Calculated properties

Calculations on Mo2WSe3Te3 in Cm, #8 with r2SCAN+D3(BJ) yield an E_form of -0.4 eV per atom.
With PW91, we obtain for Pb3Se2Te in C2/m, #12 a computed minimum direct band gap of 0.526 eV.
With HSE06@PBE, we obtain for the (10-10) surface of AgCl in P63mc, #186 (slab thickness = 10.9 Å) a computed electronic band gap of 2.8 eV. Experiment gives bulk AgCl (Fm-3m) a band gap of 3.0 eV.
With HSE06@PBE, we obtain for a two-dimensional (2D) nanosheet of B2CSe in R3m, #160 (number of layers: 2) a computed electronic band gap of 1.3 eV.
With LDA, we obtain for Pt2ZnHgSi4 in P-3m1, #164 an E_form of -0.2 eV per atom.
Calculations on Ta2NbN3 in P-6, #174 with PET-OMat-S (machine-learned potential) yield a C44 of 188.9 GPa.
With HSEsol, we obtain for a two-dimensional (2D) nanosheet of GeSb2Se2Te2 in R3m, #160 (number of layers: 2) (remark: doubtful: the gap is so narrow that the bands may be crossed or inverted) a computed minimum direct band gap of 0.222 eV.
With PET-OMAD-S (machine-learned potential), we obtain for a neutral Ge interstitial in 6H-GeC in P63mc (36-atom cell, C-rich) a formation enthalpy of 7.2 eV.